First-principles data

Task: estimate the PBE+D2 result for Ag2PdO2(100) surface (space group Immm, no. 71) (9.2 Å thin film).
Answer: electron work function 4.83 eV

Q: What does LDA give for a freestanding sheet of tetradymite-type Bi2Se2Te (1L)?
A: The ionization potential (IP) is 6.11 eV.

Task: estimate the PBE+D3(BJ) result for MoSSe (space group P-3m1, no. 164) (with -3% equibiaxial strain parallel to (0001) in the ordered crystal's frame).
Answer: lattice parameter a 3.115 Å and c-axis lattice parameter 12.56 Å

Task: estimate the WC result for AgCu2Sn (space group Pmm2, no. 25) (remark: doubtful: it includes the strain energy of another functional's geometry).
Answer: enthalpy of formation 0.06 eV/atom

Q: What does PBE give for ordered Ge1.5Si1.5N4 (space group R-3m, no. 166)?
A: The enthalpy of formation is -0.32 eV/atom.

Q: What does PBEsol give for fergusonite YNbO4 (space group C2/c, no. 15)?
A: The theoretical band gap Eg is 3.57 eV.
In the lab, it shows a band gap of 4.4 eV (transmittance).

Q: What does r²SCAN give for zinc-blende HfC(110) surface (space group F-43m, no. 216) (3.5 Å thin film) (remark: doubtful: it includes the strain energy of another functional's geometry)?
A: The surface energy γ is 2.11 J/m².
Experimentally, HfC (phase not stated) has a mean surface energy of 2.13 J/m² (1723 K, multiphase equilibrium).

Q: What does LDA give for a freestanding sheet of SiP?
A: The ionization potential (IP) is 6.05 eV.

Q: What does MACE-MPA-0 (machine-learned potential) give for the O_i⁰ defect in cuprite (Cu2O) (24-atom supercell, O-rich conditions)?
A: The E_f is 0.15 eV.

Q: What does PBE give for trigonal Te(0001) surface (space group P3121, no. 152) (13.9 Å thin film)?
A: The electron work function is 4.54 eV.
In the lab, Te (hexagonal, P3121) shows a work function of 4.95 eV.

Q: What does PBE give for the N_i⁰ defect in LiPt (space group Pm-3m, no. 221) (supercell of 32 atoms)?
A: The greatest distance moved by any host atom is 0.356 Å.

Task: estimate the RPBE result for VNbO4(100) surface (space group I-4m2, no. 119) (3.9 Å thin film) (remark: doubtful: it includes the strain energy of another functional's geometry).
Answer: surface energy γ 0.40 J/m²

Task: estimate the PBEsol result for orthorhombic MgSiN2(010) surface (6.5 Å thin film).
Answer: ionization potential (IP) 5.46 eV

Q: What does PET-OMat-S (machine-learned potential) give for LiSc (space group P4/mmm, no. 123)?
A: The V/N is 22.0 Å³ per atom.

Q: What does PBEsol give for Ti3Hf2C2N3 (space group Cm, no. 8)?
A: The lattice parameter a is 10.24 Å, the b lattice parameter is 3.091 Å, the c-axis lattice parameter is 7.582 Å and the β (conventional cell) is 119.1 deg.

Q: What does PBEsol give for ordered FeGe0.5Si0.5 (space group P21, no. 4)?
A: The theoretical band gap Eg is 0.00 eV.